Simulation summary

[PET-OMat-S (machine-learned potential)] Zr2NbTaN4 (space group No. 25) (remark: without LO-TO splitting): highest optical phonon frequency at Γ = 624 1/cm
[DFT (r2SCAN)] SrRu2O6 (space group P-31m) (remark: without LO-TO splitting): highest optical phonon frequency at Γ = 668 1/cm [experimental value: highest zone-centre phonon 632.5 cm⁻¹ (layered hexagonal, Ru honeycomb, powder, 300 K, polarized Raman)]
[PET-OMAD-S (machine-learned potential)] GaAlAsSb (space group Pmm2) (remark: without LO-TO splitting): highest optical phonon frequency at Γ = 339 1/cm
[MACE-MPA-0 (machine-learned potential)] TaPtNi2 (space group I4/mmm) (remark: without LO-TO splitting): highest optical phonon frequency at Γ = 191 1/cm
[MACE-MPA-0 (machine-learned potential)] D019 MoCo3 (remark: without LO-TO splitting): highest optical phonon frequency at Γ = 233 1/cm
[DFT (PBEsol)] Ti2GaN (space group No. 166), P = 10 GPa (remark: without LO-TO splitting): highest optical phonon frequency at Γ = 653 1/cm
[PET-OMat-S (machine-learned potential)] NbO (space group Pm-3m), +0.5% uniaxial strain along [111] (remark: without LO-TO splitting): highest optical phonon frequency at Γ = 496 1/cm
[DFT (PBEsol)] Ca6Se3O2 (space group No. 12), (001) plane strained biaxially by +1% (remark: without LO-TO splitting): highest optical phonon frequency at Γ = 296 1/cm
[hybrid DFT (HSE06)] CoSi (space group No. 71) (remark: without LO-TO splitting): highest optical phonon frequency at Γ = 519 1/cm [experimental value: CoSi (B20 cubic, P213): highest zone-centre phonon 423.4 cm⁻¹ (single crystal, 40 K, inelastic neutron scattering)]
[SevenNet-l3i5 (machine-learned potential)] Na2YSbO4 (space group P2/m) (remark: without LO-TO splitting): highest optical phonon frequency at Γ = 469 1/cm
[hybrid DFT (HSE06)] Y2RuAl (space group P4/mmm) (remark: without LO-TO splitting): highest optical phonon frequency at Γ = 239 1/cm
[DFT (PBEsol)] CaAg2GeS4 (space group No. 23), -0.75% uniaxial deformation along [100] (remark: without LO-TO splitting): highest optical phonon frequency at Γ = 383 1/cm
[r2SCAN+D3(BJ)] β-As2Te3 (space group R-3m) (remark: without LO-TO splitting): highest optical phonon frequency at Γ = 207 1/cm [experimental value: highest zone-centre phonon 198.3 cm⁻¹ (powder, 295 K, Raman scattering)]
[PET-OMAD-S (machine-learned potential)] Ag2CuSiTe4 (space group No. 121) (remark: without LO-TO splitting): highest optical phonon frequency at Γ = 324 1/cm
[SevenNet-l3i5 (machine-learned potential)] Rb2LaBiS4 (space group P2/m) (remark: without LO-TO splitting): highest optical phonon frequency at Γ = 242 1/cm
[hybrid DFT (HSE06)] In4N3Sb (space group No. 25) (remark: without LO-TO splitting): highest optical phonon frequency at Γ = 567 1/cm
[PET-OMAD-S (machine-learned potential)] Ti2SiGe (space group No. 10) (remark: without LO-TO splitting): highest optical phonon frequency at Γ = 358 1/cm
[hybrid DFT (HSE06)] rock-salt ZrC (space group Fm-3m) (remark: without LO-TO splitting): highest optical phonon frequency at Γ = 408 1/cm [experimental value: zone-centre TO phonon 13 THz (zone-centre optical mode, TO and LO not distinguished)]
[DFT (r2SCAN)] InGa2Al2N5 (space group No. 160) (remark: without LO-TO splitting): highest optical phonon frequency at Γ = 826 1/cm
[r2SCAN+D3(BJ)] white P (space group No. 2), P = 1.5 GPa (remark: without LO-TO splitting): highest optical phonon frequency at Γ = 623 1/cm [experimental value: P (orthorhombic A17 black phosphorus, Cmce) at ambient pressure: highest zone-centre phonon 467 cm⁻¹ (Raman)]
[hybrid DFT (HSE06)] TaNi5 (space group F-43m) (remark: without LO-TO splitting): highest optical phonon frequency at Γ = 457 1/cm
[PET-OMAD-S (machine-learned potential)] Rb4HCl2Br (space group P2/m), -1% uniaxial strain along [100] (remark: without LO-TO splitting): highest optical phonon frequency at Γ = 459 1/cm
[DFT (PBEsol)] ZrSi5C6 (space group No. 146) (remark: without LO-TO splitting): highest optical phonon frequency at Γ = 889 1/cm
[DFT (PBEsol)] Rb2SiP2 (space group No. 72), with the lattice vectors of K2SiP2 (remark: without LO-TO splitting): highest optical phonon frequency at Γ = 497 1/cm